Computed values

WC predicts that PbAl₂HfO₆ (lead aluminum hafnium oxide) (No. 44) has a theoretical minimum direct band gap of 3.324 eV. rev-vdW-DF2 predicts that cubic GeTe has a G_VRH of 39.40 GPa, a VRH-averaged elastic modulus E of 92.61 GPa, a c11 of 142.9 GPa, a c12 of -0.13 GPa and a c44 of 25.83 GPa. In the lab, GeTe (R3m) shows a shear modulus of 23.4 GPa (ultrasonic pulse-echo time of flight) and a Young's modulus of 50.9 GPa (resonant ultrasound spectroscopy at room temperature).